When the (100) surface of Al<sub>2</sub>GaLi<sub>3</sub>O<sub>6</sub> (C2/m) (8.7 Å thick film) is calculated with LDA, the electron affinity is 2.98 eV. When a 2D sheet of Sb<sub>2</sub>AsPO<sub>8</sub> is calculated with MACE-MPA-0 (machine-learned potential), the energy of mixing from SbAsO4 and SbPO4 as such sheets is 3.911 meV/atom. We ran r²SCAN on a slab model of the (001) surface of Zr<sub>2</sub>Cu (approx. thickness 11 Å, Ti instead of the outermost Zr) and found that its work function is 4.01 eV. When the (0001) surface of In<sub>3</sub>Ni<sub>2</sub> (P-3m1) (5.4 Å thick film) is calculated with r²SCAN, the work function is 4.41 eV. When the (010) surface of ordered Hf<sub>0.5</sub>Ti<sub>0.5</sub>O<sub>2</sub> (P2<sub>1</sub>2<sub>1</sub>2) (10.1 Å thick film) is calculated with RPBE, the ionization energy is 6.63 eV. When a neutral fluorine interstitial in MoNbS<sub>2</sub>Se<sub>2</sub> (P3m1) (24-atom supercell at -0.8% (0001) epitaxial strain) is calculated with PBE, the density of states within about 0.4 eV of the Fermi level is 0.209 states/eV per atom. We ran PBE on a slab model of the (110) surface of cadmium sulphide (approx. thickness 15 Å, Se instead of the outermost S) and found that its electron affinity is 4.51 eV. We ran PET-MAD-S 1.6 (machine-learned potential) on Ga<sub>3</sub>AlIn<sub>2</sub>Sc<sub>2</sub>N<sub>8</sub> (C2/m) and found that its transverse speed of sound in a polycrystal is 4.209 km/s and its elastic Debye temperature is 638.2 K. We ran PBE on the (110) surface of rock-salt NaCl (Fm-3m) (21.8 Å film) and found that its ionization energy is 6.24 eV. As measured, NaCl (Fm-3m) has an ionisation energy of 8.54 eV (photoelectric threshold). When AgIn<sub>5</sub>Li<sub>2</sub> (I4/mmm) is calculated with PET-OMat-S (machine-learned potential), the transverse speed of sound in a polycrystal is 1.489 km/s and the elastic Debye temperature is 177.4 K. When a sheet of FeC2N2S2 (C2/m) (2 layers) is calculated with r2SCAN+rVV10, the calculated band gap is 0.24 eV. In experiments on bulk FeC2N2S2 (C2/m), the band gap is 3.2 eV (powder, diffuse reflectance). We ran PBE on the (11-20) surface of ErLaO<sub>3</sub> (P3m1) (3.8 Å thick film) and found that its mean distance to the nearest neighbour is 2.171 Å, its distance between the film's outermost nuclei is 2.508 Å and its shortest distance between two atoms is 2.133 Å.